DFT results

GGA-PBEsol predicts that Sc2TeSe (P-6m2) has a lowest q = 0 optical phonon frequency ν_opt (minus sign if imaginary) of 136.0 cm^-1, a ρab (phonon-limited, 300 K) of 50.40 micro-ohm cm, a phonon resistivity ρph parallel to c at T = 300 K of 38.86 micro-ohm cm, a total EPC strength λ of 0.315 and a 300 K electron mean free path of 4.818 nm.

EAM (force field) predicts that TaTiMo10 (C2/m) has a polycrystalline transverse sound velocity of 3.280 km s⁻¹ and a Debye temperature from elastic constants of 433.9 K.

Experimentally, GaN (P63mc) has a formation enthalpy of -0.81 eV/atom (298 K, thermochemical tables). optB88-vdW gives rock-salt GaN (Fm-3m) (remark: doubtful: it includes the strain energy of another functional's geometry) an E_form of -0.1 eV atom⁻¹.

WC+SOC predicts that Pt2Cu (I4/mmm) has a density of electronic states g(E) within roughly 0.2 eV on either side of the Fermi level of 1.002 states/eV per atom and a mean Fermi velocity ⟨vF⟩ of 3.515 10⁵ m/s.

HSE predicts that Ca5TeSe4 (Immm) (at 1.5 GPa) has a calculated band-gap energy of 2.5 eV.

r²SCAN-L predicts that ZrSe (P6_3mc) has a mean atomic volume of 24 Å^3/atom.

r²SCAN predicts that Nb4Mo3Ru (Pmmm) (remark: without LO-TO splitting) has a highest-frequency Γ mode without LO–TO splitting of 255 cm^-1.

HSE06@PBE predicts that Al3P2As (I-4m2) (+1% biaxial strain in the (110) plane, other dimensions held) has a calculated Eg^dir of 2.588 eV.

GGA-PBEsol gives Hf2ZrRh6Ga3 (Immm) an aggregate compressional wave velocity VP of 5.179 km s⁻¹, a polycrystalline transverse sound velocity of 2.614 km s⁻¹ and a Debye temperature from elastic constants of 352.7 K.

BEEF-vdW predicts that TaNbAsP (Cm) has an E_form of -0.7 eV atom⁻¹.

r²SCAN gives NiPd5In2Sn4 (Immm) a mass per unit volume of 9.023 g/cc, an average nearest-neighbor distance of 2.707 angstrom, a length of lattice vector a of 5.624 angstrom, a lattice parameter b of 8.786 angstrom, a c-axis length of 9.648 angstrom and an average distance from Ni to its 10 nearest neighbors of 2.733 angstrom.

EAM (force field) gives TaMo5 (Cmmm) (at 10 GPa) a lowest q = 0 optical phonon frequency ν_opt (minus sign if imaginary) of 145.1 cm^-1.

GGA-PBEsol gives ScInAl2N4 (R-3m) a static k value of 29.

OFR2 predicts that AlPO4 (Cmmm) (on the lattice of AlAsO4) has a calculated Eg^dir of 1.586 eV.

HSE gives Ti2GaN (R3m) (on the lattice of Ti2AlN) a density of electronic states g(E) within roughly 0.2 eV on either side of the Fermi level of 0.322 states/eV per atom and a mean Fermi velocity ⟨vF⟩ of 4.633 10⁵ m/s.

r²SCAN predicts that YIn2GaN4 (P-42m) has an electron effective mass m* of 0.17 m_0.

AM05 gives MgTi2Pt2 (Immm) a net magnetic moment μ of 0.1 μ_B/atom.

PET-OMAD-S+D3(BJ) (machine-learned potential) predicts that LaYO4 (P1) has a mean atomic volume of 14 Å^3/atom.

HSE predicts that SrRuRhAs2 (I-4m2) has a lowest q = 0 optical phonon frequency ν_opt (minus sign if imaginary) of 93.16 cm^-1.

GGA-PBEsol predicts that Ga4AlP5 (Imm2) has an aggregate compressional wave velocity VP of 6.371 km s⁻¹, a polycrystalline transverse sound velocity of 3.682 km s⁻¹ and a Debye temperature from elastic constants of 446.9 K.

HSE gives RuIr2 (I4/mmm) (on the lattice of RuPt2) a calculated band-gap energy of 0.0 eV.

GGA-PBEsol gives CdCu (P-6m2) (on the lattice of AuCu) a density of electronic states g(E) within roughly 0.2 eV on either side of the Fermi level of 0.294 states/eV per atom and a mean Fermi velocity ⟨vF⟩ of 11.68 10⁵ m/s.

GGA-PBEsol gives La4S2TeSeH4 (C2/m) (+1.6% biaxial strain in the (001) plane) a lowest q = 0 optical phonon frequency ν_opt (minus sign if imaginary) of 80.52 cm^-1, an average ε∞ of 8.452 and a zero-frequency electronic refractive index (directional average) of 2.907.

DD-PBE0 gives BiSbGeO5 (Cm) a calculated band-gap energy of 3.9 eV.